DFT results

With AM05, we obtain for Sn3SiGe4 (Cm) (-3% uniaxial strain along [001]) a computed band gap of 0.00 eV.
With GGA-PBEsol, we obtain for the Lu-Zr-Rh compound Lu2ZrRh (P4/mmm) a computed band gap of 0.00 eV.
Calculations on ReSSe (P3m1) with HISS+SOC yield a computed band gap of 0.00 eV. As measured, ReSSe (alloy, P-1) has an optical gap of 1.39 eV (exciton peak in optical absorption).
Calculations on the Ti-Zr-In-Ga compound TiZrInGa (P4mm) with HISS yield a computed band gap of 0.00 eV.
With HSE, we obtain for 10H-CSi (P3m1) a computed band gap of 2.93 eV. In experiments on CSi (4H, P63mc), the band gap is 3.26 eV (below 5 K).
With GW (G₀W₀@HSE06), we obtain for magnesium cadmium tungsten oxide (MgCd2WO6) (R3) a computed band gap of 4.39 eV.
Calculations on Ge2N2O (Cmc21) (+1.6% biaxial (001) strain at constant perpendicular cell length) with DD-RSH-CAM yield a computed band gap of 5.55 eV.
With PBEsol+DMFT, we obtain for calcium niobium oxide (CaNb2O6) (C2/m) a computed band gap of 4.81 eV.
Calculations on the Ag-Sn compound Ag5Sn (P-62m) ((0001) biaxial strain, ε = -2%) with HSE yield a computed band gap of 0.00 eV.
With DFT-LDA, we obtain for AgAl2ISe3 (Cm) a computed band gap of 1.17 eV.
With B3LYP, we obtain for platinum sulfide (PtS2) (P63mc) a computed band gap of 1.94 eV. In experiments on PtS2 (P-3m1), the band gap is 0.95 eV.
With r2SCAN+rVV10, we obtain for AlPSSi (P3m1) a computed band gap of 1.23 eV.
With r2SCAN+rVV10, we obtain for magnesium chromium tin oxide (MgCr2SnO6) (R3) a computed band gap of 2.40 eV.
Calculations on In5P3S3 (Pmm2) with r²SCAN yield a computed band gap of 1.14 eV.
Calculations on the Ni-Ga-Sn compound Ni2Ga2Sn (P-3m1) ((0001) biaxial strain, ε = -4.5%) with r2SCAN+SOC yield a computed band gap of 0.00 eV.
Calculations on cotunnite HfO2 (Pnma) (+2.4% biaxial strain in the (001) plane) with GW (G₀W₀@r2SCAN) yield a computed band gap of 4.95 eV. As measured, HfO2 (phase not stated) has a band gap of 6.0 eV (gate oxide).